formula  space group  case  experiment  functional  remark  result
Ruddlesden–Popper Sr3Ti2O7  I4/mmm  Hf substituting for Sr (9-fold site), 16.7% Hf  -  GGA-PBEsol  doubtful: the moment doesn't fit the electron count, so bands are partly filled on this k-mesh  total magnetic moment per cell 1.75 μB; largest local magnetic moment (spin contribution) 0.394 μB
La2Zn3Ge  Pmm2, #25  substitutional Cd impurity at the Zn site (next to 2 Ge and 1 Zn), on 1 of 12 sublattice sites  -  r2SCAN+D3(BJ)-ATM+SOC  -  DOS near E_F (about ±0.4 eV) 0.758 states/eV per atom
VSn2NbS8  P2/m, #10  -  -  HSE06+D3(BJ)  -  DOS near E_F (about ±0.4 eV) 0.038 states/eV per atom; spin polarization P close to the Fermi level 39.48 %; largest local magnetic moment (spin contribution) 1.812 μB
KAuI4  P21/c  -  volume = 38.89 Å³/atom (diffraction)  r²SCAN  -  V/N 41 Å^3/atom
Nb3Rh  P4/mmm, #123  substitutional W impurity at the Nb site (next to 8 Nb), on 1 of 24 sublattice sites  -  r²SCAN  -  substitution energy 0.2 eV
CaScNi2Al4  Amm2, #38  (010)-oriented surface, 4.0 Å thick  -  PBEsol+DMFT  -  largest local d moment surviving at long times in the paramagnet 0.061 μB; maximum short-time (τ = 0) d-shell moment 0.947 μB; quasiparticle mass enhancement 1.077
Hf2NbTe6  C2/m, #12  -  -  rVV10  -  DOS near E_F (about ±0.2 eV) 0.542 states/eV per atom; VRH shear modulus G 14.07 GPa; Young's modulus E in the Hill approximation 36.39 GPa; Poisson's ratio (Voigt–Reuss–Hill average) 0.293
MnFeAl4  P4/mmm, #123  (101)-oriented surface, 11.3 Å thick  -  SevenNet-l3i5 (machine-learned potential)  -  γ_surf 1.7 J/m2
Mg14InGa  P4/mmm, #123  substitutional Pb impurity at the Ga site, on 1 of 4 sublattice sites  -  optB88-vdW  doubtful  DOS near E_F (about ±0.4 eV) 0.366 states/eV per atom
MoNi2Cu  P4/mmm, #123  -  -  SevenNet-0 (machine-learned potential)  doubtful: it relaxed to a cell whose proportions differ from the given one's by over 8%  bulk elastic modulus 256 GPa
HfVO4  C2/m, #12  (100)-oriented surface, 6.0 Å thick  -  HSE  -  γ_surf 0.6 J/m2
MoPAs  C2/m, #12  substitutional Te impurity at the P site, on 1 of 12 sublattice sites  -  HSE  -  DOS near E_F (about ±0.4 eV) 0.203 states/eV per atom
aluminium  I4/mmm, #139  substitutional Mg impurity, on 1 of 36 sublattice sites  -  r2SCAN+SOC  doubtful: it includes the strain energy of another functional's geometry  substitution energy 0.2 eV
Hf2CuGa  Fm-3m  -  -  SevenNet-l3i5 (machine-learned potential)  -  E_f -0.3 eV/atom
molybdenum monophosphide  P3m1, #156  -  -  optPBE-vdW  -  DOS near E_F (about ±0.4 eV) 0.433 states/eV per atom
A-type Y2O3  P-3m1  As substituting for O (4-fold site), 3.7% As  -  r²SCAN  -  total magnetic moment per cell 1 μB; largest local magnetic moment (spin contribution) 0.393 μB
cobalt phosphosulphide  P21/c, #14  -  CoPS (pyrite-type derivative): density = 5.08 g/cm³ (298 K, tetragonal, X-ray density)  r²SCAN  -  unit-cell edge length a 5.570 angstrom; unit cell dimension b 5.398 angstrom; c-axis lattice parameter 5.538 angstrom; density 5.020 g/cc; nearest-neighbor distance averaged over all atoms 2.191 angstrom; β (conventional cell) 104.3 degrees
Pt3SeS5  -  substitutional Cu impurity at the Pt site (next to 6 S) in a sheet, on 1 of 9 sublattice sites  -  HSE  doubtful  electron affinity χ 5.6 eV
Ti8Si  I4/mmm, #139  (100)-oriented surface, 8.6 Å thick  -  WC  doubtful: it includes the strain energy of another functional's geometry  γ_surf 2.3 J/m2
Sr2Ag2In  C2/c, #15  -  -  PET-MAD-S 1.6 (machine-learned potential)  -  bulk elastic modulus 36 GPa
dimagnesium silicide  P-62m, #189  -  Mg2Si (Fm-3m): formation enthalpy = -67 kJ/mol  PET-MAD-S 1.6 (machine-learned potential)  -  E_f -0.1 eV/atom
ScFe4As2  P42/mnm, #136  (100)-oriented surface, 10.4 Å thick  -  GGA-PBEsol  -  DOS near E_F (about ±0.2 eV) 0.982 states/eV per atom; spin polarization P close to the Fermi level 14.30 %; largest local magnetic moment (spin contribution) 2.419 μB
Sc5Bi4Se  -  thin (001)-oriented layer, about 15 Å thick, orientation given in the ordered crystal's axes, with antimony in place of the outermost bismuth  -  GGA-PBEsol  -  DOS near E_F (about ±0.2 eV) 0.276 states/eV per atom
BaYCu2Ge2  P-3m1  -  -  optB88-vdW  -  DOS near E_F (about ±0.4 eV) 0.448 states/eV per atom